First-principles data

| Crystal | Symmetry | measured | Method | Static dielectric constant κ |
|---|---|---|---|---|
| cubic YF3 | Pm-3m | YF3 (Pnma): static permittivity 8.573 (along a, 295 K, polarized infrared reflectance) | GGA-PBEsol | 6.3 |